WC predicts that tetragonal GeNiZr (space group P4/nmm, no. 129) (remark: doubtful: it includes the strain energy of another functional's geometry) has a heat of formation of -0.82 eV per atom. HSE predicts that AgRhCuSi (space group F-43m) has a lowest optical phonon frequency at Γ (imaginary shown as negative) of 140.3 1/cm. r²SCAN predicts that tetragonal GaGeV4 (space group P4/mmm, no. 123) (+1% (001) biaxial strain) has a (001) out-of-plane strain of -0.724 %. MS-B86bl gives orthorhombic B2Ni (space group Pmmn, no. 59) a heat of formation of 0.04 eV per atom. GGA-PBEsol predicts that tetragonal RbAlO2 (rubidium aluminate) (space group I-42d, no. 122) has a me* of 0.37 mₑ. PET-OMat-S (machine-learned potential) gives cubic CdGa4O8Zn (space group F-43m, no. 216) a shear modulus (VRH average) of 61.46 GPa, a Young's modulus (Voigt–Reuss–Hill average) of 163.0 GPa, a highest Gamma-point phonon wavenumber of the calculated cell of 710.7 1/cm, an energy relative to the composition-weighted average of ZnGa2O4 and CdGa2O4 in their Fd-3m forms of 13.49 meV/atom, a ν (Hill average) of 0.327 and a polycrystalline longitudinal elastic wave velocity vl of 6.271 km/s. r²SCAN gives trigonal AuNiSn2 (space group P-3m1, no. 164) an a-axis lattice constant of 4.123 Å, a length of lattice vector c of 5.309 Å, a volumetric mass density of 10.48 g/cm³ and an average nearest-neighbor distance ⟨dNN⟩ of 2.635 Å. When it is measured, a = 4.124, c = 5.292 Å (single crystal, X-ray diffraction). HSE gives CrNiO3 (space group R-3) a volume of 9.5 A^3/atom. TPSSh gives trigonal BaHfO8V2 (space group P-3m1, no. 164) a calculated lowest direct bandgap of 4.121 eV. BEEF-vdW predicts that monoclinic Ag2Bi3In4Ni2Sb (space group C2, no. 5) has a volume of 23.9 A^3/atom. BEEF-vdW gives trigonal HgMg5S3Se3 (space group P3m1, no. 156) a me* of 0.24 mₑ. r²SCAN gives orthorhombic GeO8Ti3 (space group C222, no. 21) a shear modulus (VRH average) of 69.82 GPa, a Young's modulus (Voigt–Reuss–Hill average) of 187.6 GPa, a highest Gamma-point phonon wavenumber of the calculated cell of 826.3 1/cm, an energy relative to the composition-weighted average of TiO2 and GeO2 in their I41/amd forms of 8.627 meV/atom, a ν (Hill average) of 0.343 and a polycrystalline longitudinal elastic wave velocity vl of 8.310 km/s. PBE0+SOC gives tetragonal HgPbS2 (space group P-4m2, no. 115) (under 1 GPa) a calculated Eg of 1.76 eV. HSE gives rhombohedral Pd3PtSr2 (space group R-3m, no. 166) ((10-10)-plane biaxial strain: +1.6%, cell clamped out of plane) a density of states N(E) averaged over approximately EF ± 0.2 eV of 0.301 states/eV per atom, an energy difference ΔE with respect to the unstrained lattice of 6.650 meV/atom and a mean in-plane stress σ∥ (positive = tensile) of 3.135 GPa. r²SCAN+D4 gives Bi2SO6 (space group Ccce) a static εr of 58.1. r²SCAN+rVV10 gives hexagonal AgO2Pd (space group P6_3/mmc, no. 194) a density of states N(E) averaged over approximately EF ± 0.2 eV of 0.729 states/eV per atom. PET-MAD-S 1.6+D3(BJ) (machine-learned potential) predicts that monoclinic BrClFr (space group C2/m, no. 12) (remark: without LO-TO splitting) has a highest Γ-point phonon frequency of 255 1/cm. PET-MAD-S 1.6 (machine-learned potential) gives rhombohedral CdPb3Se2Te2 (space group R3m, no. 160) a shear modulus (VRH average) of 16.54 GPa, a Young's modulus (Voigt–Reuss–Hill average) of 44.08 GPa, an elastic stiffness c11 of 63.65 GPa, an elastic stiffness c12 of 36.26 GPa, an elastic stiffness c13 of 34.03 GPa and an elastic stiffness c33 of 59.53 GPa. EAM (force field) gives MgZrNi2 (space group Fm-3m) (remark: without LO-TO splitting) a highest Γ-point phonon frequency of 353 1/cm. HSE predicts that tetragonal STiY (space group P4/nmm, no. 129) has an elastic stiffness c13 of 40.57 GPa, an elastic stiffness c33 of 170.7 GPa, an elastic stiffness c44 of 54.76 GPa, a max. atomic spin moment ms of 0.763 μB and a ν (Hill average) of 0.232. PET-OMAD-S (machine-learned potential) predicts that Y3CuGa2Al3 (space group P-62m) (remark: without LO-TO splitting) has a highest Γ-point phonon frequency of 294 1/cm. r²SCAN gives monoclinic GeK2MgSSe3 (space group Cm, no. 8) a me* of 0.62 mₑ. HSE predicts that trigonal Al3As2BN2 (space group P3m1, no. 156) (lattice fixed to that of Al3BN2P2) has a lowest optical phonon frequency at Γ (imaginary shown as negative) of 54.74 1/cm. GGA-PBEsol gives Na2SiSeO6 (space group R3) (+0.75% biaxial strain in the (11-20) plane) (remark: without LO-TO splitting) a highest Γ-point phonon frequency of 750 1/cm.